GGA-PBE predicts that PbMoCSn [#25] has a computed band gap of 0.0 eV. HSE06@PBE gives CsBr [#225] (on the lattice of CsCl) a computed minimum direct energy gap of 5.783 eV. As measured, unstrained CsBr (Pm-3m) has a band gap of 7.3 eV.